Simulation summary

1. TlCaI3 (Pnma): PBEsol ΔSCF, scaled to measurement estimated energy of Ce³⁺'s lowest 4f-5d absorption 3.30 eV